DFT results

Calculations on LuMnGe2 [Pbam] with DFT (r2SCAN) (remark: the magnetic order is undecided) yield a largest atomic moment of 3.53 μB, a magnetisation of 0.55 T and a size of the spin polarisation at Fermi level of 2 %.
Calculations on Pd3PtCu6 [P21/m] with DFT (r2SCAN) yield a shear modulus of 45 GPa and a Young's modulus of 123 GPa.
With the RPA on the bulk modulus (on r2SCAN's orbitals), we obtain for Y2TeS [R3m] a bulk modulus by the RPA of 83.2 GPa.
Calculations on NdPt2In7 [I4/mmm] with r2SCAN+rVV10 yield a density of 9.66 g/cm³, an energy above competing phases of -16 meV/atom and a states at Fermi level of 0.29 per eV per atom.
With PBEsol+DMFT at 600 K with a fixed double counting, paramagnetic, we obtain for Fe4CoAl [P3m1] (double counting: fixed, bands: pbesol, kelvin: 600) a paramagnet's gap by DMFT of 0.0 eV, a paramagnet's largest lasting local moment along one axis by DMFT of 2.40 μB and a largest instantaneous local moment along one axis by DMFT of 2.65 μB.
With r2SCAN+rVV10, we obtain for the (0001) surface of Zr5Sn3B [P63/mcm] a work function of 3.41 eV.
In the lab, Mn3TeO6 (R-3) shows a volume of 12.11 Å³/atom (293 K, diffraction). Calculations on Mn3TeO6 [R-3] with hybrid DFT (HSE06) yield a volume of 12.1 Å³/atom.
Calculations on ScCo2Si2 [I4/mmm] with the RPA on formation and cohesion (on r2SCAN's orbitals) yield a cohesive energy by the RPA of 4.95 eV per atom.
With r2SCAN+rVV10, we obtain for a (01-1) slab of C18H5BO2NSClF10 [P-1] a surface energy of 0.12 J/m2.
Calculations on a (111) slab of orthorhombic Mn2B with DFT (r2SCAN) yield a work function of 4.11 eV.
Calculations on Ag2SnF7 [C2/c] with hybrid DFT (HSE06) yield a calculated band gap of 2.28 eV.
With DFT (r2SCAN), we obtain for DyCu4Al8 [I4/mmm] an energy of formation of -0.34 eV/atom.
With DFT (r2SCAN), we obtain for a (100) slab of Ba2Bi2O5 [P21/c] a surface energy of 0.31 J/m2.
Calculations on Ca(PF6)2 [P-4m2] with r2SCAN+rVV10 yield a density of 2.88 g/cm³, an energy above competing phases of 21 meV/atom and a cohesive energy of 4.45 eV/atom.
Calculations on 2H-NbS2 with r2SCAN+rVV10 yield a net moment of 0.00 μB/atom.
In experiments on the (100) surface of Si (Fd-3m), the ionisation energy is 5.3 eV (diamond, single crystal, (100) face, clean 2x1 reconstructed surface). Calculations on a (100) slab of Si with DFT (r2SCAN) yield an ionization energy of 5.12 eV.
With DFT (r2SCAN), we obtain for GdNi4Cd [F-43m] a volume of 14.3 Å³/atom.
With DFT (r2SCAN), we obtain for Zr6Os7Ga16 [Fm-3m] an energy of formation of -0.39 eV/atom.
Calculations on orthorhombic MgGeN2 [Pna21] with r2SCAN+rVV10 yield a volume of 11.7 Å³/atom.
Calculations on Ge3TeSe2 [P-3m1] with r2SCAN+rVV10 yield a net moment of 0.00 μB/atom.
With r2SCAN+U, we obtain for Ag3V4O12 [P1] a bulk modulus of 71 GPa.
As measured, NbN (hexagonal epsilon-NbN, P63/mmc) has a bulk modulus of 373.3 GPa (ceramic, 300 K, ultrasonic interferometry). Calculations on WC-type NbN [P-6m2] with DFT (r2SCAN) yield a bulk modulus of 332 GPa.
With DFT (r2SCAN), we obtain for a (10-10) slab of FeGa [R-3m] a work function of 4.51 eV.
Calculations on Ba3(AsO4)2 [R-3m] with DFT (r2SCAN) yield a calculated band gap of 5.17 eV.